First-principles data

Calculations on Hg5ZnS5Te in Cm with DFT-r2SCAN (remark: without LO-TO splitting) yield a highest phonon wavenumber at q = 0 (without LO–TO splitting) of 372 cm⁻¹.
With DFT-PBEsol, we obtain for Ta5W in C2/m (remark: without LO-TO splitting) a highest phonon wavenumber at q = 0 (without LO–TO splitting) of 174 cm⁻¹.
With HSEsol, we obtain for CdSnSe2 in P4/mmm (remark: without LO-TO splitting) a highest phonon wavenumber at q = 0 (without LO–TO splitting) of 126 cm⁻¹.
Calculations on Pd2S2IBr3 in Pm with r²SCAN+rVV10 (remark: without LO-TO splitting) yield a highest phonon wavenumber at q = 0 (without LO–TO splitting) of 341 cm⁻¹.
Calculations on TaIr2Ga in P4/mmm with DFT-PBEsol (remark: without LO-TO splitting) yield a highest phonon wavenumber at q = 0 (without LO–TO splitting) of 229 cm⁻¹.
Calculations on IrSe2 in P42/mnm with DFT-PBEsol (remark: without LO-TO splitting) yield a highest phonon wavenumber at q = 0 (without LO–TO splitting) of 285 cm⁻¹.
Calculations on HfNb2Mn in Immm with DFT-r2SCAN (remark: without LO-TO splitting) yield a highest phonon wavenumber at q = 0 (without LO–TO splitting) of 247 cm⁻¹.
In experiments on GaN (P63mc), the highest zone-centre phonon is 692 cm⁻¹ (300 K, inelastic x-ray scattering). Calculations on wurtzite GaN in P63mc with PBE0 (remark: without LO-TO splitting) yield a highest phonon wavenumber at q = 0 (without LO–TO splitting) of 710 cm⁻¹.
With PET-OMat-S (machine-learned potential), we obtain for Ba3Sr3P3ICl2 in Cm (-1.2% biaxial strain in the (001) plane) (remark: without LO-TO splitting) a highest phonon wavenumber at q = 0 (without LO–TO splitting) of 245 cm⁻¹.
With HSE06+D3, we obtain for AgHS in Aem2 ((100) biaxial strain, ε = -0.75%) (remark: without LO-TO splitting) a highest phonon wavenumber at q = 0 (without LO–TO splitting) of 2561 cm⁻¹.
With DFT-r2SCAN, we obtain for Ni3Cu in P4/mmm (remark: without LO-TO splitting) a highest phonon wavenumber at q = 0 (without LO–TO splitting) of 298 cm⁻¹.
Calculations on AsSeCl in P3m1 (3 GPa) with PET-MAD-S 1.6+D3(BJ) (machine-learned potential) (remark: without LO-TO splitting) yield a highest phonon wavenumber at q = 0 (without LO–TO splitting) of 290 cm⁻¹.
Calculations on antiperovskite Ca3SnO (under uniaxial strain of -1.5% in the [111] direction) with GAM (remark: without LO-TO splitting) yield a highest phonon wavenumber at q = 0 (without LO–TO splitting) of 274 cm⁻¹.
With DFT-r2SCAN, we obtain for CaMg2Se3 in Immm (remark: without LO-TO splitting) a highest phonon wavenumber at q = 0 (without LO–TO splitting) of 249 cm⁻¹.
With DFT-PBEsol, we obtain for ZrCu2Hg in Fm-3m (remark: without LO-TO splitting) a highest phonon wavenumber at q = 0 (without LO–TO splitting) of 204 cm⁻¹.
Calculations on TiAl in Pnma with DFT-PBEsol (remark: without LO-TO splitting) yield a highest phonon wavenumber at q = 0 (without LO–TO splitting) of 362 cm⁻¹.
With PET-OMAD-S (machine-learned potential), we obtain for ordered In0.6Al0.4N in I-4m2 (remark: without LO-TO splitting) a highest phonon wavenumber at q = 0 (without LO–TO splitting) of 689 cm⁻¹.
Calculations on Ti4Fe in I4/m with DFT-HSE06 (remark: without LO-TO splitting) yield a highest phonon wavenumber at q = 0 (without LO–TO splitting) of 309 cm⁻¹.
With DFT-r2SCAN, we obtain for Ba2V3O9 in P21 (+2.25% uniaxial strain along [001], other dimensions held) (remark: without LO-TO splitting) a highest phonon wavenumber at q = 0 (without LO–TO splitting) of 947 cm⁻¹.
With DFT-r2SCAN, we obtain for A15 V3Sb (remark: without LO-TO splitting) a highest phonon wavenumber at q = 0 (without LO–TO splitting) of 278 cm⁻¹.
With PET-MAD-S 1.6 (machine-learned potential), we obtain for Ga6P3As2Sb in P-4m2 (remark: without LO-TO splitting) a highest phonon wavenumber at q = 0 (without LO–TO splitting) of 361 cm⁻¹.
With DFT-HSE06, we obtain for KLaBaF6 in P3 (remark: without LO-TO splitting) a highest phonon wavenumber at q = 0 (without LO–TO splitting) of 380 cm⁻¹.
Calculations on Ti3Cu4 in I4/mmm (-2% biaxial strain in the (001) plane) with PET-OMat-S (machine-learned potential) (remark: without LO-TO splitting) yield a highest phonon wavenumber at q = 0 (without LO–TO splitting) of 321 cm⁻¹.
Calculations on ordered EuSe0.5Te0.5 in Pmmn with PET-OMat-S (machine-learned potential) (remark: without LO-TO splitting) yield a highest phonon wavenumber at q = 0 (without LO–TO splitting) of 134 cm⁻¹.
With MACE-MPA-0 (machine-learned potential), we obtain for BaCa2Y in P4/mmm (remark: doubtful: it relaxed to a cell whose proportions differ from the given one's by over 8%; without LO-TO splitting) a highest phonon wavenumber at q = 0 (without LO–TO splitting) of 138 cm⁻¹.
Calculations on Na2CaSnSTe3 in Cm ((100) biaxial strain, ε = +1%) with DFT-r2SCAN (remark: without LO-TO splitting) yield a highest phonon wavenumber at q = 0 (without LO–TO splitting) of 312 cm⁻¹.
With r²SCAN+D3(BJ), we obtain for ordered Zr0.5Ti0.5Te2 in P2/m (sheared by +3.6% between the [010] and [100] axes) (remark: without LO-TO splitting) a highest phonon wavenumber at q = 0 (without LO–TO splitting) of 250 cm⁻¹.
With DFT-HSE06, we obtain for TiPtNi2 in P4/mmm (remark: without LO-TO splitting) a highest phonon wavenumber at q = 0 (without LO–TO splitting) of 241 cm⁻¹.
Calculations on Be2SnGeP4 in I-4 with DFT-PBEsol (remark: without LO-TO splitting) yield a highest phonon wavenumber at q = 0 (without LO–TO splitting) of 616 cm⁻¹.
With DFT-PBEsol, we obtain for RbPF6 in C2/m (remark: without LO-TO splitting) a highest phonon wavenumber at q = 0 (without LO–TO splitting) of 809 cm⁻¹.
Calculations on AgZn2InO4 in I-42m with SevenNet-0 (machine-learned potential) (remark: without LO-TO splitting) yield a highest phonon wavenumber at q = 0 (without LO–TO splitting) of 529 cm⁻¹.
With DFT-PBEsol, we obtain for Cs2PbBr2At2 in I4/mmm (1.5 GPa) (remark: without LO-TO splitting) a highest phonon wavenumber at q = 0 (without LO–TO splitting) of 136 cm⁻¹.